Calculated properties

LDA run on SrGe2 [No. 191] finished: volume = 24.0 Å³/atom [expt.: SrGe2 (P-3m1): volume = 25.11 Å³/atom (diffraction)]
r2SCAN run on MgCrB3O7 [Cmme] finished: largest spin moment on one atom = 2.900 μB
PET-OMAD-S (machine-learned potential) run on 4H-SiC, P63mc starting geometry finished: energy relative to the R3m structure = 0.53 meV/atom
PBEsol run on AlBaSiH [No. 156] finished: calculated band gap = 0.59 eV
r²SCAN+D3(BJ) run on BeCl2 [Fm-3m] finished: energy relative to the Ibam structure = 1128 meV/atom
r2SCAN run on Si4GeCSn2 [No. 8], (001)-plane biaxial strain: +1.5% finished: volume = 21.2 Å³/atom
MACE-MPA-0+D3(BJ) (machine-learned potential) run on Cd5Zn3Se8 [Cm] finished: bulk modulus = 51 GPa
LDA (VWN) run on Ta2HfC3 [No. 164], (0001)-plane biaxial strain: -2.4% finished: density of states within about 0.2 eV of the Fermi level = 0.286 states/eV per atom
PBE+D3(BJ) run on WN [I4/mmm] finished: density = 13.98 g/cm³, mean distance to the nearest neighbour = 2.083 Å, lattice constant a = 2.825 Å, lattice constant c = 11.78 Å, mean distance from the W site to its 4 nearest neighbours = 2.083 Å [expt.: WN (hexagonal, P-6m2): density = 15940 kg/m³]
r2SCAN run on AlGaIn2Sb4 [No. 160], -1.5% axial strain in the [11-20] direction finished: volume = 31.9 Å³/atom
PBEsol+D3(BJ) run on zincblende SiGe [No. 216], at 6 GPa finished: volume = 19.5 Å³/atom
PBEsol run on AlN finished: calculated smallest direct gap = 4.076 eV [expt.: band gap = 6.2 eV (adamantine, 300 K)]
PBEsol run on TiPbO2S [No. 25], at 6 GPa finished: lattice constant a = 3.825 Å, lattice constant b = 4.767 Å, lattice constant c = 4.021 Å, density = 7.227 g/cm³, mean distance to the nearest neighbour = 2.121 Å, shortest distance from Ti to its first shell of neighbours = 1.778 Å
PBEsol run on Hf2GeSiO8 [No. 12] finished: electron effective mass = 0.38 m_e
LDA run on Ga4Te2SeS, 2D form finished: calculated band gap = 0.93 eV
PBEsol run on NiPt [P-6m2], +3.6% uniaxial strain along [0001], other dimensions held finished: density of states within about 0.2 eV of the Fermi level = 1.836 states/eV per atom, mean Fermi velocity = 2.452 10⁵ m/s, spin polarisation near the Fermi level = -77.38 %, largest spin moment on one atom = 0.864 μB, uniaxial stress, positive in tension = 11.93 GPa [expt.: unstrained Ni0.5Pt0.5 (alloy, Fm-3m): ordered moment = 0.28 μB (for Ni, magnetic diffuse neutron scattering)]